Simulation summary

Q: What does HSE06+D3 give for ZnBi2S4 (P-3m1, no. 164)?
A: The density is 5.447 g/cm³, the mean distance to the nearest neighbour is 2.582 Å, the lattice constant a is 4.080 Å, the lattice constant c is 25.87 Å and the mean distance from the Bi site to its first shell of neighbours is 2.762 Å.

Q: What does optB88-vdW give for HfCuF6 (R-3, no. 148)?
A: The density of states within about 0.4 eV of the Fermi level is 0.329 states/eV per atom, the spin polarisation near the Fermi level is -99.21 % and the largest spin moment on one atom is 0.755 μB.

Task: estimate the DFT (PBEsol) result for Cd2Be4Se3Te3 (P3m1) (+1.6% biaxial strain in the (0001) plane).
Answer: volume 23.6 Å³/atom

Task: estimate the PET-OMat-S (machine-learned potential) result for RhFeP2 (P21/m) (remark: without LO-TO splitting).
Answer: top optical phonon 445 cm-1

Task: estimate the DFT (PBEsol) result for Sc2Rh4ZnSn (R-3m) (remark: without LO-TO splitting).
Answer: top optical phonon 261 cm-1

Task: estimate the DFT (r2SCAN) result for Mg2Zn2CdSe4Te (Cm, no. 8) (R3m order with 40% unlike pairs).
Answer: lattice constant a 34.82 Å, lattice constant b 4.212 Å, lattice constant c 7.286 Å, density 4.581 g/cm³ and mean distance to the nearest neighbour 2.534 Å

Task: estimate the HSEsol result for Rh4CuAl5 (P4/mmm, no. 123) (-1.2% biaxial strain in the (001) plane).
Answer: calculated band gap 0.00 eV

Q: What does DFT (PBEsol) give for Hf6CN5 (C2/m) (-2.4% uniaxial strain along [010])?
A: The density of states within about 0.4 eV of the Fermi level is 0.258 states/eV per atom, the energy relative to the unstrained cell is 8.715 meV/atom and the uniaxial stress, positive in tension is -10.41 GPa.

Q: What does mBEEF give for andalusite (Al2SiO5) (at 16 GPa)?
A: The median energy of the optical transitions is 14.95 eV.

Task: estimate the DFT (r2SCAN) result for CsAgAu2Se2 (C2/m, no. 12) (C2/m order with 33% unlike pairs).
Answer: calculated band gap 1.99 eV

As measured, YTe (Fm-3m) has a volume of 28.57 Å³/atom (diffraction).
Q: What does DFT (PBEsol) give for rock-salt yttrium monotelluride (Fm-3m, no. 225)?
A: The volume is 28.0 Å³/atom.

Q: What does OFR2 give for molybdenum diphosphide (MoP2) (C2/m, no. 12) (-2.4% uniaxial strain along [001])?
A: The density of states within about 0.2 eV of the Fermi level is 0.296 states/eV per atom.

Task: estimate the SOGGA result for Li4MnVAs3O12 (P1, no. 1).
Answer: elastic Debye temperature 436.2 K

Q: What does SevenNet-0 (machine-learned potential) give for Rb2NbVS4 (P-6m2, no. 187)?
A: The bulk modulus is 60 GPa.

Q: What does DFT (PBEsol) give for Fe2PdPtTe8 (C2/m, no. 12) (remark: doubtful)?
A: The shortest distance from Te to its first shell of neighbours is 2.543 Å.

Task: estimate the WC result for Pb2ZnReO6 (I4/m, no. 87).
Answer: net moment 0.04 μB/atom

Q: What does DFT (r2SCAN) give for TaCo2Al5 (I4/mmm, no. 139) (at 6 GPa)?
A: The density of states within about 0.2 eV of the Fermi level is 0.146 states/eV per atom, the shear modulus (Hill average) is 129.8 GPa, the Young's modulus (Hill average) is 315.9 GPa, the elastic constant C11 is 350.2 GPa, the elastic constant C12 is 102.2 GPa and the elastic constant C13 is 116.7 GPa.

Task: estimate the DFT (r2SCAN) result for tin sesquiselenide (Sn2Se3) (R-3, no. 148).
Answer: density of states within about 0.2 eV of the Fermi level 0.289 states/eV per atom

Task: estimate the sX-LDA result for Pb3Hg3S2Te4 (P3m1) (on the lattice of Cd3Hg3S2Te4).
Answer: calculated band gap 0.00 eV

Task: estimate the r²SCAN-L result for VS2H (R3m, no. 160) (+3% uniaxial strain along [1-100], other dimensions held).
Answer: calculated band gap 1.02 eV

Q: What does DFT (LDA) give for HgGe2SnSe4 (Cmmm)?
A: The density of states within about 0.2 eV of the Fermi level is 0.225 states/eV per atom.

Q: What does TASK give for Pr2Zr2O5S2 (I4/mmm, no. 139)?
A: The net moment is 0.36 μB/atom.

Q: What does rVV10 give for C14H4S12 (P-1, no. 2) (-2% biaxial strain in the (001) plane)?
A: The calculated smallest direct gap is 0.949 eV.

Task: estimate the rev-vdW-DF2 result for Pb2SBr2 (R-3m, no. 166).
Answer: hole mass (harmonic mean over directions) 0.472 m_e, shear modulus (Hill average) 11.45 GPa, Young's modulus (Hill average) 29.38 GPa, elastic constant C11 47.95 GPa and elastic constant C12 15.05 GPa

Q: What does SevenNet-0 (machine-learned potential) give for Li2OsRuF12 (C2, no. 5)?
A: The volume is 13.0 Å³/atom.

Q: What does HISS+SOC give for AlSiGe2C3N (Pm, no. 6)?
A: The volume is 11.0 Å³/atom.

Q: What does WC give for sodium potassium niobate (KNaNb2O6) (Cm, no. 8) (remark: doubtful: it includes the strain energy of another functional's geometry)?
A: The energy of formation is -2.60 eV/atom.

Task: estimate the MACE-MPA-0 (machine-learned potential) result for Ag5Zn3 (P2/m) (remark: without LO-TO splitting).
Answer: top optical phonon 154 cm-1

Task: estimate the DFT (r2SCAN) result for Ta11W (Cmmm, no. 65).
Answer: volume 17.9 Å³/atom

Q: What does DFT (r2SCAN) give for SrY4Te5 (R-3m, no. 166)?
A: The energy of formation is -1.63 eV/atom.

Q: What does r²SCAN+rVV10 give for Co2Al3 (P-3m1)?
A: The density of states within about 0.2 eV of the Fermi level is 0.759 states/eV per atom.

Q: What does TASK give for germanium monotelluride (GeTe) (P6_3/mmc, no. 194)?
A: The density of states within about 0.2 eV of the Fermi level is 0.166 states/eV per atom and the mean Fermi velocity is 5.733 10⁵ m/s.